FeCo4Al3 (P4/mmm)
functional: DFT (r2SCAN)
volume per atom: 11.4 Å^3/atom

cubic GaAl₃Sb₄ (P4̄3m)
functional: r2SCAN+rVV10
volume per atom: 29.0 Å^3/atom

orthorhombic antimony(III) telluride (Sb₂Te₃) (Pnma)
functional: r2SCAN+rVV10
volume per atom: 33.7 Å^3/atom
measured: Sb2Te3 (R-3m): volume = 31.24 Å³/atom (diffraction)

rhombohedral BaSrNBr (R3m)
functional: DFT (r2SCAN)
volume per atom: 26.8 Å^3/atom

monoclinic Nd₅Ru₂O₁₂ (C2/m)
functional: DFT (r2SCAN)
volume per atom: 14.5 Å^3/atom

SrCa2N2 (P-3m1)
functional: r2SCANh
volume per atom: 18.4 Å^3/atom

mullite-type Bi₂Fe₂Al₂O₉
functional: r2SCAN+U
volume per atom: 13.0 Å^3/atom

covellite copper monosulfide (P6₃/mmc)
functional: r2SCAN+rVV10
volume per atom: 16.6 Å^3/atom
measured: volume = 17.01 Å³/atom (diffraction)

TiVB2 (Amm2)
functional: DFT (r2SCAN)
volume per atom: 9.7 Å^3/atom

triclinic Fe₇Ti₅O₁₈ (P1)
functional: r2SCAN+U
volume per atom: 10.5 Å^3/atom

tetragonal K₂Na₄Be₂O₅ (P4₂/mnm)
functional: DFT (r2SCAN)
volume per atom: 13.4 Å^3/atom

hexagonal Sc₂AsSe (P6₃/mmc)
functional: r2SCAN+rVV10
volume per atom: 20.4 Å^3/atom

monoclinic MnSc₂Se₂S₂ (Cm)
functional: DFT (r2SCAN)
volume per atom: 21.6 Å^3/atom

tetragonal GdAuTe₂ (P4̄2₁m)
functional: DFT (r2SCAN)
volume per atom: 29.4 Å^3/atom

orthorhombic Rb₂AgVS₄ (Fddd)
functional: r2SCAN+rVV10
volume per atom: 27.4 Å^3/atom
measured: volume = 28.16 Å³/atom (diffraction)

tetragonal Cs₂CoF₅ (P4/mmm)
functional: hybrid DFT (HSE06)
volume per atom: 22.1 Å^3/atom

cubic Ni₄TiGeO₈ (F4̄3m)
functional: DFT (r2SCAN)
volume per atom: 10.1 Å^3/atom

Rb2LiMnH6 (P-3m1)
functional: DFT (r2SCAN)
volume per atom: 14.7 Å^3/atom

monoclinic Ti₃Ni₄As₄ (Pm)
functional: DFT (r2SCAN)
volume per atom: 14.5 Å^3/atom

Ba2NiUO6 (Fm-3m)
functional: DFT (r2SCAN)
volume per atom: 14.5 Å^3/atom

CaTi2SnO6 (Amm2)
functional: DFT (r2SCAN)
volume per atom: 12.8 Å^3/atom

fluoborite (Mg₃(BO₃)F₃)
functional: r2SCAN+rVV10
volume per atom: 10.3 Å^3/atom
measured: volume = 10.41 Å³/atom (diffraction)

monoclinic strontium pyrotantalate (Sr₂Ta₂O₇) (P2₁/c)
functional: DFT (r2SCAN)
volume per atom: 13.9 Å^3/atom
measured: Sr2Ta2O7 (Cmc21): volume = 13.84 Å³/atom (diffraction)

α-pentatantalum trisilicide (I4/mcm)
functional: DFT (r2SCAN)
volume per atom: 15.8 Å^3/atom
measured: volume = 15.44 Å³/atom (diffraction)

cubic Y₂MnSe₄ (Fd3̄m)
functional: hybrid DFT (HSE06)
volume per atom: 27.9 Å^3/atom

tetragonal Nb₅H₄ (I4/m)
functional: DFT (r2SCAN)
volume per atom: 11.3 Å^3/atom

Cu2SiS3 (P21/c)
functional: DFT (r2SCAN)
volume per atom: 18.4 Å^3/atom

La4AuIn12 (Im-3m)
functional: DFT (r2SCAN)
volume per atom: 26.4 Å^3/atom

cubic Mg₆SiO₈ (Fm3̄m)
functional: r2SCAN+rVV10
volume per atom: 9.5 Å^3/atom

triclinic Pb₃Ga₄O₁₂ (P1̄)
functional: DFT (r2SCAN)
volume per atom: 11.5 Å^3/atom

sulvanite Cu₃VS₄ (P4̄3m)
functional: r2SCANh
volume per atom: 19.6 Å^3/atom
measured: volume = 19.59 Å³/atom (diffraction)

cubic Rb₂SiI₆ (Fm3̄m)
functional: r2SCAN+rVV10
volume per atom: 39.0 Å^3/atom